CaAg2SnPo4 [I-42m]
functional: r²SCAN+rVV10
volume per atom: 38.3 A^3/atom

NiAl [P213]
functional: r2SCAN
volume per atom: 12.0 A^3/atom
observed: NiAl (Pm-3m): volume 11.96 Å³/atom (diffraction)